Calculated properties

| Crystal | Symmetry | Case | Functional | Remark | ΔH$_f$ [eV/atom] | measured |
|---|---|---|---|---|---|---|
| Cu2Fe2Co2Sn3Ge | Pmm2 | - | DFT (r2SCAN) | doubtful | 0.1 | - |
| ordered Zr$_{0.5}$Ti$_{0.5}$Se$_3$ | P$\bar{1}$ | - | rev-vdW-DF2 | - | -1.0 | - |
| ordered Hf$_{0.5}$Zr$_{0.5}$N | C2/m | - | DFT (PBEsol) | - | -1.9 | - |
| GeO (germanium(II) oxide) | Imm2 | - | rVV10 | - | -1.2 | GeO (phase not stated): formation enthalpy = -262 kJ/mol, or -1.36 eV/atom (298 K) |
| two-layer pseudowollastonite (calcium metasilicate) | C2/c | - | r2SCAN+rVV10 | doubtful: it includes the strain energy of another functional's geometry | -3.3 | formation enthalpy = -1628.7 kJ/mol (pseudowollastonite, 298.15 K) |
| C1 S1 Sc4 Se1 | Imma | - | DFT (r2SCAN) | - | -1.4 | - |
| MgHgS2 | Pna21 | - | TM | doubtful: it includes the strain energy of another functional's geometry | -0.8 | - |
| Nb3Ru | Immm | - | r2SCAN+SOC | doubtful: it includes the strain energy of another functional's geometry | -0.2 | - |
| Ba2 Cu1 Li1 Se6 Y2 | Pm | - | hybrid DFT (HSE06) | - | -1.9 | - |
| La1 Zn4 | Cmcm | - | hybrid DFT (HSE06) | doubtful: it includes the strain energy of another functional's geometry | -0.3 | formation enthalpy = -162 kJ/mol (powder, 298 K, solution calorimetry in liquid tin) |
| Ti3GaC | Cmcm | - | DFT (PBEsol) | - | -0.7 | - |
| Ag1 O4 V1 Zn1 | I$\bar{4}$ | - | DFT-LDA | doubtful: it includes the strain energy of another functional's geometry | -1.8 | - |
| Co1 Fe2 Pt3 | Cmmm | - | DFT (PBEsol) | - | -0.2 | - |
| Ba1 Bi2 Mn2 | P2$_1$/m | - | DFT (PBEsol) | not the ground state | 0.0 | - |
| ordered HfSe$_{1.75}$Te$_{0.25}$ | P3m1 | - | DFT-LDA | doubtful: it includes the strain energy of another functional's geometry | -1.3 | - |
| HfRuGa | P-62m | - | DFT (r2SCAN) | - | -0.7 | - |
| Pb1 S1 Sc6 Sn1 | P3m1 | - | DFT (r2SCAN) | - | -0.8 | - |
| Sr2Au2Sb | P4/mbm | - | DFT (PBEsol) | - | -0.7 | - |
| Au2 Cu8 Si1 | C2/m | - | DFT (r2SCAN) | - | 0.0 | - |
| Ca1 Ni1 Sb2 | P4/nmm | - | DFT (r2SCAN) | - | -0.6 | - |
| Bi2 O5 Sn1 | Cmc2$_1$ | - | SCAN | doubtful: it includes the strain energy of another functional's geometry | -1.3 | - |
| MoAs$_2$ (molybdenum diarsenide) | C2/m | - | DFT-LDA | doubtful: it includes the strain energy of another functional's geometry | -0.3 | - |
| As1 Au2 Ba2 Sn1 | P$\bar{6}$m2 | - | TM | doubtful: it includes the strain energy of another functional's geometry | -0.8 | - |
| Mo3 S6 Se4 W2 | Cm | two-dimensional crystal, 1 ML | r2SCAN+D3(BJ) | - | -0.8 | - |